First-principles data

beta-InSe [P63/mmc], at 0.5 GPa | evGW0@PBEsol | computed smallest direct gap: 1.220 eV; vs expt.: InSe (P63/mmc) at ambient pressure: band gap = 1.34 eV (single crystal, 17 K, optical absorption edge)
monoclinic Zn2Si2PSb2As [C2, no. 5] | WC | computed smallest direct gap: 0.394 eV
In3AsS3 [Cm], -0.75% biaxial strain in the (010) plane | hybrid DFT (HSE06) | computed smallest direct gap: 1.389 eV | energy relative to the unstrained cell: 0.738 meV/atom | mean in-plane stress, positive in tension: -0.512 GPa
chalcopyrite ZnGeAs2 [I-42d], at 2 GPa | r2SCAN0 | computed smallest direct gap: 1.974 eV; vs expt.: ZnGeAs2 (I-42d) at ambient pressure: band gap = 1.15 eV
triclinic C18H4Cl4N4S4 [P-1, no. 2] | DD-r2SCANH (remark: doubtful: the k-mesh, or the interpolation on it, may be too coarse) | computed smallest direct gap: 2.516 eV
orthorhombic Cs2PdTe2 [Immm, no. 71] | DFT (r2SCAN) | computed smallest direct gap: 1.505 eV
monoclinic Bi2Se3O10 [C2/c, no. 15] | PBEsol+D3(BJ) | computed smallest direct gap: 3.426 eV
triclinic C10H8Cl2F2N2Pt [P-1, no. 2], at 1 GPa | DFT (LDA) | computed smallest direct gap: 2.205 eV
monoclinic TiPt2S2Se4 [Cm, no. 8] | r2SCAN+D3(BJ) | computed smallest direct gap: 0.677 eV
orthorhombic CuCoSnS4 [Imma, no. 74] | HSE12s | computed smallest direct gap: 1.426 eV
CsZn2I5 [C2] | SCAN | computed smallest direct gap: 3.582 eV
monoclinic Hf3Se4Te2 [C2/m, no. 12], at 1 GPa | r2SCAN+D3(BJ) (remark: doubtful: the gap is so narrow that the bands may be crossed or inverted) | computed smallest direct gap: 0.466 eV
rhombohedral Cs3RhF6 [R-3, no. 148] | hybrid DFT (HSE06) | computed smallest direct gap: 4.738 eV | energy relative to the C2/m structure: 0.01 meV/atom
triclinic CH8N4O4Te [P-1, no. 2], +1% biaxial strain parallel to (100) | rVV10 | computed smallest direct gap: 2.480 eV
monoclinic ZrSn2S4Se2 [C2/m, no. 12], +3% biaxial strain parallel to (001) | DFT (LDA) (remark: doubtful: the gap is so narrow that the bands may be crossed or inverted) | computed smallest direct gap: 0.118 eV
cubic TiSiO4 [F-43m, no. 216] | DSH | computed smallest direct gap: 9.452 eV